In experiments on La2O3 (C-form, Ia-3), the optical gap is 5.6 eV (film, onset of strong absorption, UV absorption edge).
Q: What does PBE0@PBE give for hexagonal La$_{2}$O$_{3}$ (P-3m1) (+6.75% [1-100]/[11-20] shear strain) (remark: doubtful)?
A: The computed direct band gap is 6.592 eV.

Q: What does DFT (PBEsol) give for Pb$_{2}$AlNbO$_{6}$ (P4/mmm) ((110)-plane biaxial strain: +3.6%)?
A: The computed direct band gap is 1.073 eV.

Experimentally, LiI (P63mc) has an optical gap of 6.12 eV (film, exciton spectrum).
Task: estimate the HSE06@PBE result for LiI (P6$_{3}$mc).
Answer: computed direct band gap 5.355 eV

Task: estimate the GFN1-xTB (tight binding) result for AlB$_{5}$N$_{6}$ (Amm2) (at 4.5 GPa).
Answer: computed direct band gap 1.577 eV

Q: What does DFT-LDA give for InBr3 (P21/c)?
A: The computed direct band gap is 2.114 eV.

Q: What does HSE06@PBE give for alpha-cristobalite-like CO2 (P41212) (+1.5% uniaxial strain along [001])?
A: The computed direct band gap is 9.141 eV.

Q: What does DFT (PBE) give for BaPbZr2O6 (P4/mmm) (-1.5% uniaxial strain along [110])?
A: The computed direct band gap is 3.574 eV.

Q: What does PBE0@PBE give for LaP$_{3}$O$_{9}$ (C222$_{1}$)?
A: The computed direct band gap is 8.383 eV.

In experiments on GeBi4Te7 (P-3m1), the band gap is 0.17 eV (layered, alternating Bi2Te3 quintuple and GeBi2Te4 septuple layers, PbBi4Te7 type, single crystal, 23 K, ARPES).
Task: estimate the PBE0@PBE result for GeBi$_{4}$Te$_{7}$ (P-3m1).
Answer: computed direct band gap 1.146 eV

Task: estimate the PBE0@PBE result for ordered Cd$_{0.75}$Zn$_{0.25}$S$_{0.25}$Se$_{0.75}$ (Pm) ((001)-plane biaxial strain: +0.8%).
Answer: computed direct band gap 2.167 eV

Task: estimate the HSEsol result for InScO$_{3}$ (R32) (+2.25% [1-100]/[0001] shear strain).
Answer: computed direct band gap 4.646 eV

In the lab, ZnS (F-43m) shows a band gap of 3.8 eV (cubic, single crystal).
Q: What does r2SCANh give for zinc-blende ZnS?
A: The computed direct band gap is 3.496 eV.